Computed values

| Crystal | Space group | System | Functional | Remark | Result | measured |
|---|---|---|---|---|---|---|
| rutile MgF₂ | - | +1% isotropic strain within the (001) plane | DFT (PBEsol) | - | one-third of the trace of the high-frequency dielectric tensor 2.026; n_avg (long-wavelength limit, mean over directions) 1.423; birefringence (ne − no) 0.012 | unstrained MgF2 (P42/mnm): refractive index 1.37 (infrared range), size of the birefringence 0.012 (single crystal, green light, optically positive); unstrained MgF2 (rutile, P42/mnm): electronic permittivity 1.91 |
| Sr2AlNbO6 | P4/mmm | - | DFT-LDA | - | computed minimum vertical band gap 1.057 eV | - |
| triclinic TaNb₃P₄ | P1, No. 1 | P1 ordered phase, 44% dissimilar pairs | MACE-MPA-0 (machine-learned potential) | - | energy per atom referenced to the Cm atomic arrangement 1.043 meV/atom | - |
| monoclinic Sn₂Ge₃Te₅ | Cm, No. 8 | +0.8% isotropic strain within the (001) plane | PET-MAD-S 1.6 (machine-learned potential) | - | average volume per atom 30 Å3/atom | - |
| monoclinic H₂CdTiO₄ | Pm, No. 6 | - | DFT (PBE) | - | electron effective mass m* 1.70 m₀ | - |
| monoclinic BiSb₃Se₄Te₂ | Pm, No. 6 | - | PBE+D3(BJ) | - | unit-cell edge length a 7.167 Å; unit-cell edge length b 4.128 Å; c 9.876 Å; density 6.707 g/cm3; mean nearest-neighbour (NN) spacing 2.851 Å; β (conventional cell) 103.9 degrees | - |
| orthorhombic AuHgSn₈ | C222, No. 21 | - | DFT-LDA | doubtful: it includes the strain energy of another functional's geometry | ΔHf 0.0 eV/atom | - |
| Ta2WGe6 | C222 | -1.5% uniaxial strain along [100] | DFT (PBE) | - | longest W bond length in the first coordination shell 2.912 Å; average Poisson strain 0.301 % | - |
| hexagonal MnSe | P6₃/mmc, No. 194 | - | PET-OMat-S (machine-learned potential) | not the ground state | average volume per atom 19 Å3/atom | MnSe (P63mc): volume 24.70 Å³/atom (diffraction) |
| CuAu-ordered GaAlAs₂ | P4̄m2, No. 115 | ε_biax = +2% in the (001) plane, all other strains zero | DFT (PBEsol) | - | strain energy per atom 8.775 meV/atom; mean in-plane normal stress in the tension-positive convention 2.969 GPa | - |
| monoclinic Sn₄Se₃S₅ | Cm, No. 8 | - | PBE+D3(BJ) | - | d_min(Sn–first shell) 2.594 Å; longest Sn bond length in the first coordination shell 2.707 Å | - |
| trigonal YLuAl₂O₆ | P3̄m1, No. 164 | -0.8% isotropic strain within the (0001) plane | DFT (PBE) | - | strain along the (0001) plane normal 0.838 % | - |
| Pd2RuPtSi8 | Pmm2 | on the lattice of Co2RuPtSi8 | DFT (PBEsol) | - | near-Fermi-level density of states (DOS, window half-width ≈ 0.4 eV) 0.186 states/eV per atom | - |
| orthorhombic Ag₂InSn | Cmmm, No. 65 | ε_biax = +2% in the (010) plane, all other strains zero | r2SCAN meta-GGA | doubtful | near-Fermi-level density of states (DOS, window half-width ≈ 0.2 eV) 0.301 states/eV per atom | - |
| cubic Ni | Fm3̄m, No. 225 | +1.5% shear, axes [110] and [001] | MACE-MPA-0 (machine-learned potential) | - | strain energy per atom 1.043 meV/atom; shearing stress 2.037 GPa | - |
| AlF3 | Pm-3m | +3% uniaxial strain along [001] | DFT (PBE) | - | strain energy per atom 8.626 meV/atom; σ (uniaxial, tension positive) 7.391 GPa | - |
| rhombohedral Bi₂Se₃ | - | - | PET-OMat-S+D3(BJ) (machine-learned potential) | - | min. optical phonon freq. at Γ (imag. as negative) 41.27 cm-1 | - |
| AlIn2GaN4 | Cm | +2.25% shear strain between [010] and [100] | DFT (PBE) | - | mean nearest-neighbour (NN) spacing 1.991 Å; d_min(Al–first shell) 1.887 Å; longest Al bond length in the first coordination shell 1.997 Å | - |
| rhombohedral ZrTaC₂ | R3̄m, No. 166 | uniaxial strain ε = -1.2% along [0001] | DFT (PBEsol) | - | near-Fermi-level density of states (DOS, window half-width ≈ 0.2 eV) 0.278 states/eV per atom; Fermi-surface average of vF 7.281 10⁵ m/s; strain energy per atom 2.480 meV/atom; σ (uniaxial, tension positive) -5.426 GPa | - |
| tetragonal ZrTiO₄ | P4̄m2, No. 115 | at 2 GPa | DFT (PBE) | doubtful | harmonic mean of the directional hole effective masses 1.216 m₀ | - |
| trigonal NbMo₇N₈ | P3m1, No. 156 | - | MACE-MPA-0 (machine-learned potential) | - | ΔHf -0.4 eV/atom | - |
| orthorhombic MgZnO₂ | Pmn2₁, No. 31 | - | WC | - | ΔHf -2.1 eV/atom | - |
| PbSe | - | sheet | HSE06 hybrid DFT | - | electron affinity 3.0 eV | - |
| hexagonal Ge₂SiC | P6̄m2, No. 187 | at 1.5 GPa | GFN1-xTB (tight binding) | - | min. optical phonon freq. at Γ (imag. as negative) -202.0 cm-1 | - |